Simulation summary

1. CdPb5S2Se4 (P1): LDA theoretical band gap 0.56 eV
2. Cu2U (Cmcm): rVV10 theoretical band gap 0.00 eV
3. WMo2N (P63/mmc): HSE06 theoretical band gap 0.00 eV
4. β-InSe (P63/mmc), 1 GPa: LDA theoretical band gap 0.29 eV [measured: InSe (P63/mmc) at ambient pressure: band gap 1.34 eV (single crystal, 17 K, optical absorption edge)]